C15 EuPd2: theory against experiment

Net moment
- measured: 2.33 μB/atom (by magnetisation measurements, on a single crystal)
- calculated, DFT-PBE: 2.327 μB/atom
- calculated, DFT-PBEsol: 2.325 μB/atom
- calculated, r²SCAN+rVV10: 2.354 μB/atom
- calculated, DFT-r2SCAN: 2.353 μB/atom

Curie temperature
- measured: 80 K
- measured: 74 K (by resistivity, heat capacity and magnetisation, on a single crystal)
- calculated, r²SCAN+U: 117 K

Lattice constant a
- measured: 7.763 Å
- calculated, DFT-PBEsol: 7.663 Å